DFT results

[GLLB-SC] SrO (Fm-3m), at the lattice parameters of BaO: CBM effective mass = 0.40 mₑ [experiment: unstrained SrO (phase not stated): electron mass 0.54 m_e (600 to 700 K, Hall mobility)]
[MACE-MPA-0 (machine-learned potential)] Ti2Sn3O10 (Cmmm): E_f = -2.3 eV/atom
[DFT (r2SCAN)] Cs2HfI6 (Fm-3m): atomic volume = 46 A^3/atom [experiment: volume 43.46 Å³/atom (diffraction)]
[HSEsol] ordered Sc0.5In0.5N (P4/mmm), uniaxial strain ε = +1% along [001]: calculated energy band gap = 1.7 eV